* α-NaFeO2-type SrHfN2 in R-3m: r2SCANh enthalpy of formation -1.60 eV per atom
* triclinic potassium tetrasilicate (K$_{2}$Si$_{4}$O$_{9}$) in No. 2, ion: Cu, by: interstitial, directions: 1: a search for hops corrected in HSE06 (with a learned potential, which alone relaxed some or all structures) (remark: here with no correction for the supercell's size) copper interstitial migration energy along the most favorable pathway (HSE06) 0.732 eV
* orthorhombic LaNi$_{5}$Zn$_{7}$ in No. 44: DFT-r2SCAN net magnetic moment μ 0.00 μ_B/atom
* tetragonal Li$_{2}$SrCoO$_{4}$ in No. 121: DFT-r2SCAN calculated minimum direct band gap 1.61 eV
* Sr2TaN3 in C2/c, start: r²SCAN: G0W0@r2SCAN smallest vertical quasi-particle gap at the G₀W₀ level with an r²SCAN reference 3.85 eV, E$_{g}$,dir − E$_{g}$ (G0W0 on r2SCAN) 0.04 eV
* orthorhombic Tl$_{3}$TaSe$_{2}$S$_{2}$ in No. 42: r2SCAN+rVV10, without spin-orbit coupling, over all directions conduction-band effective mass 0.89 m₀
* tetragonal CaAg$_{2}$Au (001) in No. 139: DFT-r2SCAN surface energy 0.75 J m-2
* orthorhombic Cd(HF$_{2}$)$_{2}$ in No. 70: r2SCAN+rVV10 elastic shear modulus 22 GPa, modulus of elasticity 60 GPa
* Pd7Au4Cd in P-1, (101) surface: RPBE surface energy 0.88 J m-2
* tetragonal thorium tetraboride (ThB$_{4}$) in No. 127, (221) surface: r2SCAN+rVV10 E$_{vac}$ − E$_{F}$ 3.43 eV
* L12 CoNi3 in Pm-3m, (110) surface: DFT-r2SCAN surface energy 2.50 J m-2
* cubic Y$_{12}$Ni$_{6}$Ge in No. 204: DFT-r2SCAN (remark: the magnetic order is undecided) maximum local moment m$_{max}$ 0.06 Bohr magnetons, magnetization 0.04 T, magnitude of the spin polarisation of the Fermi-level density of states 11 %
* monoclinic Ho$_{2}$WO$_{6}$ (013) in No. 13: DFT-r2SCAN (remark: 4f levels left out) ionisation energy 6.63 eV
* Th3P4-type La$_{3}$Te$_{4}$: DFT-r2SCAN volume 32.8 A^3/atom; vs lab value: volume 31.79 Å³/atom (diffraction)
* orthorhombic BiAlO$_{3}$ in No. 54: r2SCAN+rVV10 volumetric mass density 7.15 g/cm3, formation energy ΔE$_{cp}$ relative to the most competing phases 48 meV per atom, E$_{coh}$ 5.27 eV per atom; vs lab value: BiAlO3 (perovskite, R3c): density 8.201 g/cm³ (from unit-cell volume)
* cubic Sr$_{16}$Al$_{24}$SbO$_{48}$Se$_{3}$ in No. 216: DFT-r2SCAN (remark: the magnetic order is undecided) net magnetic moment μ 0.01 μ_B/atom
* hexagonal Er$_{3}$CuAl$_{3}$Ge$_{2}$ in No. 189: DFT-r2SCAN enthalpy of formation -0.73 eV per atom
* hexagonal Cu$_{6}$ZnGe in No. 187: DFT-r2SCAN volume 12.1 A^3/atom
* monoclinic RbSc$_{2}$Cl$_{6}$ in No. 12: DFT-r2SCAN crystal elongation from the Wulff construction 1.31, equilibrium crystal shape (ECS) flatness 1.11, Wulff area fraction of the main facet family 37 %, average surface energy of the equilibrium crystal shape 0.19 J m-2, energy of formation of a 5 nm nanocrystal -2.318 eV per atom, Wulff shape sphericity Ψ 0.90
* MgZr2N in R-3m, interstitial C: DFT-r2SCAN lattice volume expansion due to a single carbon interstitial -0.7 Å3, change in total magnetic moment of the cell on adding one C atom 0.00 Bohr magnetons
* cubic BaSnO3 in Pm-3m: derived from HSE06, and from the study of self-trapping (r2SCAN+rVV10, with the carrier's self-interaction removed), with any spin-orbit correction calculated bandgap with any SOC correction, minus the depth of the hole polaron level 1.69 eV
* Hf3Zr2Si4 in P41212, (101) surface: DFT-r2SCAN surface energy 2.01 J m-2
* orthorhombic MnCo$_{6}$Al$_{5}$ in No. 65: DFT-r2SCAN volume 11.4 A^3/atom
* trigonal Na$_{3}$InCl$_{6}$ in No. 163: r2SCAN+rVV10 hole polaron level above the VBM 3.10 eV, self-trapping energy for holes 1.168 eV
* Cu2ZnSiTeSe3 in Cm: r2SCAN+rVV10 volumetric mass density 5.49 g/cm3, formation energy ΔE$_{cp}$ relative to the most competing phases 27 meV per atom, E$_{coh}$ 3.55 eV per atom
* L12 vanadium trialuminide: DFT-r2SCAN volumetric mass density 3.64 g/cm3, formation energy ΔE$_{cp}$ relative to the most competing phases 125 meV per atom, E$_{coh}$ 4.07 eV per atom, density of states at the Fermi energy 0.50 per eV per atom; vs lab value: VAl3 (I4/mmm): density 3.685 g/cm³ (X-ray)
* double perovskite Sr$_{2}$ScTaO$_{6}$ in No. 14: DFT-HSE06 volume 13.1 A^3/atom
* triclinic In$_{7}$VSe$_{20}$ in No. 1: r2SCAN+rVV10 calculated band gap 1.17 eV
* V3WAl2C2 in P3m1: DFT-r2SCAN elastic shear modulus 138 GPa, modulus of elasticity 336 GPa
* orthorhombic Ba$_{4}$InO in No. 63: rev-vdW-DF2 (remark: the magnetic order is undecided) net magnetic moment μ 0.17 μ_B/atom
* monoclinic Sc$_{2}$Zr$_{3}$Ge$_{4}$ in No. 14: DFT-r2SCAN volume 19.7 A^3/atom
* Ni4PdPt3 in P4/mmm: DFT-r2SCAN volumetric mass density 14.73 g/cm3, formation energy ΔE$_{cp}$ relative to the most competing phases 14 meV per atom, E$_{coh}$ 5.06 eV per atom, density of states at the Fermi energy 1.08 per eV per atom